Simulation summary

formula; space group; functional; result; experiment
C4H8N12O6; P21/c; rVV10; volume per atom 9.7 Å^3/atom; volume 10.07 Å³/atom (293 K, diffraction)
PbTiO3; R-3c; DFT-PBEsol; "energy at which optical absorption first reaches 10 per micrometre 2.654 eV; power reflection coefficient at 589 nm 28.61 %; index of refraction n for 589 nm light 3.300; optical extinction coefficient at a wavelength of 589 nm 0.053; index of refraction n for 193 nm light 2.263; optical extinction coefficient at a wavelength of 193 nm 2.318"; PbTiO3 (P4mm): refractive index 2.668 (ceramic, at 633 nm, 300 K, ellipsometry)